| Crystal | Space group | System | Theory | Computed energy band gap [eV] | experiment |
|---|---|---|---|---|---|
| AlB2-type CaSi2 | P6/mmm | - | M06-SX | 0.00 | CaSi2 (6-layer polytype, R-3m): band gap = 0 eV (metallic, no gap) |
| CuNiSrSi | R3m, rhombohedral | - | hybrid DFT (HSE06) | 0.00 | - |
| NaSr2AcTe2Se2 | P2/m | +2% uniaxial strain along [010] | DD-r2SCANH | 2.67 | - |
| tetragonal SiS2 | - | - | DD-r2SCANH | 4.73 | - |
| TiZrMg2N4 | P2/m, monoclinic | - | GLLB-SC | 1.84 | - |
| half-Heusler FeVSb | - | [001] axis strained uniaxially by +1.5% | DFT (r2SCAN) | 0.56 | - |
| LaBa3 | Cmmm, orthorhombic | - | DFT (LDA) | 0.00 | - |
| Ga3CuSc2 | P3m1, trigonal | - | hybrid DFT (HSE06) | 0.00 | - |
| RuSrBa2Se6 | R-3, rhombohedral | - | SCAN+rVV10 | 0.00 | - |
| WOCl4 | I4, tetragonal | under biaxial strain of -0.5% in the (001) plane | DFT (LDA) | 1.79 | - |
| Ga2AlP3 | Cmc21 | - | HISS | 2.61 | - |
| wurtzite MgSe | - | under biaxial strain of +1.2% in the (10-10) plane | SOGGA11 | 3.07 | unstrained MgSe (zinc blende, F-43m): band gap = 4.05 eV (300 K) |
| Hf5AlC2 | P-6m2 | - | HSE12s | 0.00 | - |
| LiMgP | R-3m | - | r2SCANh | 2.34 | LiMgP (F-43m): band gap = 2.43 eV (optical) |
| LaScO3 | P-6m2 | on the lattice of LaYO3 | TASK | 2.87 | unstrained LaScO3 (Pnma): band gap = 6.0 eV (onset of optical conductivity) |
| Cu3PtRh2 | Amm2, orthorhombic | [100]–[010] shear strain: +2.25% | DFT (PBEsol) | 0.00 | - |
| V3Ba2O9 | P21, monoclinic | - | BEEF-vdW | 0.32 | - |
| orthorhombic BaSi2 | - | uniaxial strain ∥ [001]: +1.5%, transverse dimensions constant | DD-r2SCANH | 1.44 | unstrained BaSi2 (orthorhombic BaSi2 type, Pnma): band gap = 1.3 eV (300 K, indirect) |
| NbGaO4 | Pnc2, orthorhombic | - | hybrid DFT (HSE06) | 4.72 | - |
| Ag4LiF5 | I4/m, tetragonal | - | DFT (PBEsol) | 0.26 | - |
| Sc3AuGa2 | P4/mmm | - | rVV10 | 0.00 | - |
| Ca2NI | P63/mmc, hexagonal | (10-10)-plane biaxial strain: +3%, cell clamped out of plane | B3LYP | 3.65 | - |
| Al3Ga4P7 | R3m, rhombohedral | - | hybrid DFT (HSE06) | 2.13 | - |
| SiN2 | Pa-3 | -1% uniaxial strain along [111] | N12 | 5.43 | - |
| ZnNiPtHf | F-43m, cubic | under biaxial strain of +2% in the (111) plane | DFT (PBEsol) | 0.00 | - |
| VLiBeO4 | I-4, tetragonal | under biaxial strain of +0.75% in the (100) plane | MN15-L | 4.54 | - |
| AlGa4P3As2 | Imm2, orthorhombic | - | evGW@r2SCAN | 2.12 | - |
| SnHgCu2S4 | I-42m, tetragonal | [110] axis strained uniaxially by -2% | DFT (PBEsol) | 0.00 | unstrained SnHgCu2S4 (I-42m): band gap = 0.9 eV (powder, diffuse reflectance) |
| BaAg2SiTe2SSe | Cm | - | hybrid DFT (HSE06) | 1.50 | - |
| Ir4EuSrGe4 | Cmmm, orthorhombic | - | HISS | 0.00 | - |
| Zr2HfSSe5 | P3m1, trigonal | - | DFT (LDA) | 0.24 | - |
| SnWS2Se2 | P-3m1, trigonal | - | DFT (r2SCAN) | 0.00 | - |